Calculated properties

Q: What does GGA-PBEsol give for rhombohedral Co1 Fe1 (R-3m, rhombohedral)?
A: The magnetic moment per atom is 2.01 μB per atom.
In experiments on Co1 Fe1 (Pm-3m), the saturation moment per atom is 2.4 μB (nearly complete atomic order).

Task: estimate the GGA-PBEsol result for antiperovskite Fe3NiN.
Answer: magnetic moment per atom 1.54 μB per atom
Experiment gives it a saturation moment per atom of 1.43 μB (powder).

Task: estimate the GGA-PBE result for tetragonal Fe4 Nb4 Si7 (I4/mmm, tetragonal).
Answer: magnetic moment per atom 0.06 μB per atom

Task: estimate the GGA-PBEsol result for rhombohedral silver chromium disulfide (R3m, rhombohedral) (-4.5% biaxial strain parallel to (0001)).
Answer: magnetic moment per atom 0.75 μB per atom